First-principles data

Calculations on ordered Sn0.25Si0.75 (space group P-4m2, no. 115) ((001)-plane biaxial strain: -0.75%) with PET-OMat-S (machine-learned potential) yield a cell volume per atom of 23.6 Å^3/atom.
Calculations on alpha-Sn ((111)-plane biaxial strain: +1.2%) with r²SCAN+rVV10 yield a cell volume per atom of 35.5 Å^3/atom. In experiments on unstrained Sn (Fd-3m), the volume is 34.19 Å³/atom (diffraction).
Calculations on B3P2N (space group Imm2, no. 44) with PET-OMAD-S (machine-learned potential) yield a cell volume per atom of 9.5 Å^3/atom.
Calculations on C (space group Fd-3m, no. 227) ((001)-plane biaxial strain: -2%) with DFT-LDA yield a cell volume per atom of 5.3 Å^3/atom. As measured, unstrained C (Fd-3m) has a volume of 5.67 Å³/atom (293 K, diffraction).
With DFT (PBEsol), we obtain for TaZrC2 (space group P-4m2, no. 115) a cell volume per atom of 14.8 Å^3/atom.
With DFT (PBE), we obtain for antiperovskite Ca3NSb (uniaxial [001] strain of +2.4%) a cell volume per atom of 23.5 Å^3/atom. Experimentally, unstrained Ca3NSb (Pm-3m) has a volume of 22.87 Å³/atom (diffraction).
With DFT (PBEsol), we obtain for beta-BeO a cell volume per atom of 7.1 Å^3/atom. Experiment gives it a volume of 6.97 Å³/atom (diffraction).
With PET-MAD-S 1.6 (machine-learned potential), we obtain for rock-salt NbC (space group Fm-3m) a cell volume per atom of 11.4 Å^3/atom. As measured, NbC (Fm-3m) has a volume of 11.16 Å³/atom (diffraction).